GGA-PBEsol run on monoclinic TaNb3As2Bi2 [Cm, #8], -4.5% biaxial strain in the (010) plane finished: maximum first-shell Ta–neighbour separation r_max = 2.840 angstrom, lattice strain Δd/d0 of the (010) planes = 5.019 %
PET-OMAD-S (machine-learned potential) run on rhombohedral TlNaCl2 [R-3m, #166], on the lattice of KNaCl2 finished: lowest zone-centre optic mode frequency (negative when imaginary) = 62.94 1/cm
PET-OMat-S (machine-learned potential) run on cubic Mn3ZnN [Pm-3m, #221] finished: average volume per atom = 11.0 Å³ per atom [measured: volume = 11.88 Å³/atom (diffraction)]
PET-OMat-S+D3(BJ) (machine-learned potential) run on trigonal WSeTe [P-3m1, #164], P-3m1 order with 10% unlike pairs finished: average volume per atom = 22.2 Å³ per atom
MACE-MPA-0 (machine-learned potential) run on Lu2SbBi [R-3m] finished: C44 = 45.76 GPa, VRH Poisson's ratio = 0.264, aggregate compressional wave velocity VP = 3.234 km/s, polycrystalline shear wave velocity = 1.831 km/s, Debye temperature derived from elastic moduli = 197.3 K
r²SCAN run on trigonal W3NbS7Se [P3m1, #156] finished: DOS within ~0.4 eV of EF = 0.204 states/eV per atom
GW (G₀W₀@PBE) run on alpha-alane (AlH3), -0.75% biaxial strain in the (10-10) plane finished: computed band gap Eg = 4.62 eV [measured: unstrained AlH3 (R-3c): optical gap = 3.72 eV (powder, UV-vis diffuse reflectance absorption edge)]
r²SCAN run on cubic Ca6BiSbN2 [Fm-3m, #225] finished: formation energy = -1.26 eV/atom
GW (G₀W₀@LDA) run on tetragonal NaCuHfN2 [P-4m2, #115] finished: computed minimum direct energy gap = 1.581 eV
GGA-PBEsol run on SiGe5N8 [Pm] finished: lattice parameter along the a axis = 7.973 angstrom, b = 3.054 angstrom, lattice parameter c = 7.988 angstrom, crystal density = 4.955 g/cm^3, ⟨dNN⟩ = 1.807 angstrom, β (conventional cell) = 119.9 degrees
MACE-MPA-0 (machine-learned potential) run on trigonal CaCd2PSb [P3m1, #156] finished: VRH shear modulus G = 20.54 GPa, isotropic Young's modulus in the Voigt–Reuss–Hill (VRH) scheme = 53.04 GPa, C11 = 73.10 GPa, C12 = 34.81 GPa, C13 = 24.89 GPa, C33 = 67.66 GPa
MACE-MPA-0 (machine-learned potential) run on hexagonal MnFeGa [P63/mmc, #194] finished: formation energy = -0.08 eV/atom